Ir2Zn3 (R-3m) by HSE06 => calculated bandgap 0.00 eV
SiP (R3m) by r2SCAN+D3(BJ) => cell length a 3.504 Å, c-axis lattice parameter 22.86 Å, D_calc 2.421 g/cm3, mean nearest-neighbor separation 2.254 Å; vs experiment: SiP (Cmc21): density = 2.4 g/cm³ (powder)
TlLaSe₂ (R-3m) by r2SCAN => relative permittivity ε_r (electronic contribution, averaged over directions) 6.904, n_avg (long-wavelength limit, mean over directions) 2.627, birefringence (n_e − n_o) 0.022
Au3Ag2 (I4/mmm) by EAM (force field) => atomic volume 16.8 Å³ per atom
α-cristobalite SiO2 (P41212) by HSE06+BSE => binding energy E_bind of the lowest momentum-direct exciton 1.259 eV, BSE refractive index at 589 nm 1.527; vs experiment: refractive index = 1.485 (low-temperature cristobalite, at 589 nm, mean index); SiO2 (α-quartz, P3121): exciton binding energy = 0.6 eV (single crystal, approximate, absorption edge minus first exciton peak)
Sn₃Pb₃SeS₅ (Cm), +0.75% biaxial strain in the (100) plane by r2SCAN (remark: without LO-TO splitting) => top zone-centre optical mode 238 cm^-1
Al₄GeHfO₁₀ (Amm2), at 5 GPa by r2SCAN => calculated bandgap 4.93 eV
Bi₃O₄I (P4/mmm) by r2SCAN => static relative permittivity 42.0
PdPtLa₂P₂ (P-6m2), +1% biaxial strain in the (0001) plane by HSE06 => calculated bandgap 0.00 eV
Be₂BaSb₂ (I4/mmm) by LDA (remark: doubtful: it includes the strain energy of another functional's geometry) => ΔE_f -0.34 eV atom⁻¹
NiPtSr (Imma) by HISS => average DOS within approximately ±0.2 eV of the Fermi level 0.362 states/eV per atom
GaCu₃Ti₂ (P4/mmm) by revTPSS => spin polarisation near the Fermi level 5.14 %, largest atomic spin magnetic moment 0.466 μB
RuCaSr₂S₆ (I4/m) by r2SCAN => atomic volume 22.3 Å³ per atom
HgLi₂S₂ (I4/mmm) by SCAN (remark: doubtful: it includes the strain energy of another functional's geometry) => ΔE_f -0.93 eV atom⁻¹
Al₅GaPAs₅ (P3m1), -1.2% biaxial strain in the (0001) plane by SCAN => ΔE vs. the undeformed cell 3.807 meV/atom, average in-plane normal stress (+ tensile, − compressive) -2.287 GPa
cubic BAs (F-43m), +2% uniaxial strain along [001] by DSH => calculated smallest valence-to-conduction band gap at the same k-point 4.022 eV; vs experiment: unstrained BAs (zinc blende, F-43m): smallest direct gap = 4.12 eV (300 K, spectroscopic ellipsometry)